Formula; Symmetry; System; Theory; Remark; Result; experimental value
orthorhombic Al₃Zn₃Zr₂; Pmmm; -; PBEsol; -; volume 16.3 Å³ per atom; -
trigonal Sn₄Au₃Co; P3̄m1; -; r2SCAN; -; "density of states within about 0.2 eV of the Fermi level 0.399 states/eV per atom; shear modulus (Hill average) 33.25 GPa; Young's modulus (Hill average) 89.79 GPa; elastic constant C11 134.4 GPa; elastic constant C12 87.15 GPa; elastic constant C13 73.45 GPa"; -
tetragonal PbCoZrLi; P4₂/mmc; -; BEEF-vdW; -; net magnetic moment 0.13 μB per atom; -
orthorhombic Ir₃MnNb₂; Cmmm; 120° spin-spiral state; PBEsol; -; net magnetic moment 0.00 μB per atom; -
rhombohedral Ti₂MgC; R3̄m; -; PBEsol; -; volume 15.0 Å³ per atom; -
trigonal CrMo₂W₂N₅; P3m1; uniaxial strain ε = -0.75% along [0001]; PBEsol; -; "density of states within about 0.2 eV of the Fermi level 0.612 states/eV per atom; energy relative to the unstrained cell 1.185 meV/atom; uniaxial stress, positive in tension -5.041 GPa"; -
trigonal HgZn₅Se₃Te₃; P3m1; shear strain of +2.25% between the [112̄0] and [11̄00] directions; HSE06; -; "mean distance to the nearest neighbour 2.541 Å; shortest distance from Se to its first shell of neighbours 2.467 Å; longest distance from Se to its first shell of neighbours 2.655 Å"; -
orthorhombic NbGaF₈; Cmmm; -; PBEsol; -; calculated smallest direct gap 3.501 eV; -
AuNi2InSn4; P-3m1; -; HSE12; -; calculated band gap 0.00 eV; -
trigonal Sn₄Pd₃Co; P3̄m1; -; PBEsol; -; formation energy -0.43 eV per atom; -
orthorhombic Mn₃Pt₃Hf₂; Pmmm; -; MACE-MPA-0 (machine-learned potential); without LO-TO splitting; highest zone-center phonon frequency 218 cm⁻¹; -
monoclinic Ti₂WS₆; C2/m; -; r2SCAN+rVV10; -; mean distance from the Ti site to its 6 nearest neighbours 2.418 Å; -
monoclinic AmBr₂; P2₁/c; -; BLYP+U; -; largest spin moment on one atom 6.601 μB; -
triclinic GaAlCs₂C₄O₁₂; P1̄; uniaxial strain ε = -1% along [100]; HSE06; -; calculated band gap 6.18 eV; -
Rb2LiAsF6; Fm-3m; -3.6% uniaxial strain along [001]; HSE06+BSE; -; "binding energy of the lowest direct exciton 1.578 eV; energy of the lowest bright exciton 4.692 eV; refractive index at 589 nm with excitons 1.684"; -
tetragonal Sn₄Ag₃LiBa₂; P4̄m2; -; PET-OMat-S (machine-learned potential); -; volume 27.6 Å³ per atom; -
Pb7Se3Te4; R-3m; R-3m order with 14% unlike pairs; MACE-MPA-0 (machine-learned potential); -; formation energy -0.49 eV per atom; -
Ni7Ge2Si2; P3m1; at 3 GPa; WC; -; density of states within about 0.4 eV of the Fermi level 0.516 states/eV per atom; -
rhombohedral CdPb₄Se₂Te₃; R3m; -; PBEsol; -; volume 30.0 Å³ per atom; -
tetragonal TaCuF₆; P4₂/mcm; -; PET-MAD-S 1.6 (machine-learned potential); -; formation energy -2.91 eV per atom; -
rhombohedral Te₂Se; R3m; -; PET-MAD-S 1.6+D3(BJ) (machine-learned potential); -; volume 30.6 Å³ per atom; -
cubic Cu₃Mn; Pm3̄m; -; SevenNet-l3i5 (machine-learned potential); "not the ground state; without LO-TO splitting"; highest zone-center phonon frequency 267 cm⁻¹; -
tetragonal TaCu₃Se₄; I4̄2m; -; BLYP; -; calculated band gap 0.40 eV; TaCu3Se4 (P-43m): band gap = 2.43 eV (powder, optical absorption)
15R-SiC; -; -; r2SCAN; -; calculated band gap 2.34 eV; band gap = 3.0 eV (15R, indirect)
black orthorhombic PbCsI₃; -; -; B1WC; -; calculated band gap 3.30 eV; -
TiNi2Si6; Immm; +2% biaxial strain in the (010) plane; MACE-MPA-0 (machine-learned potential); -; volume 14.4 Å³ per atom; -
monoclinic Cu₂GeSe₃; Cc; -; HSE06; -; calculated band gap 0.48 eV; band gap = 0.81 eV (300 K, optical absorption edge)
SrCaTiO4; Cmcm; -; HSE06; doubtful; hole mass (harmonic mean over directions) 1.366 m_e; -
MgCd4S3Se2; C2/m; -; r2SCAN; -; calculated smallest direct gap 0.561 eV; -
MnIn2SnO6; R3; +3% biaxial strain in the (10-10) plane; PBEsol; -; net magnetic moment 0.49 μB per atom; -
rhombohedral MnAg₂TeO₆; R3; -; mBEEF; doubtful: it includes the strain energy of another functional's geometry; formation energy -1.20 eV per atom; -
Ga4SbSe3; I4/mmm; -; r2SCAN+SOC; -; volume 21.3 Å³ per atom; -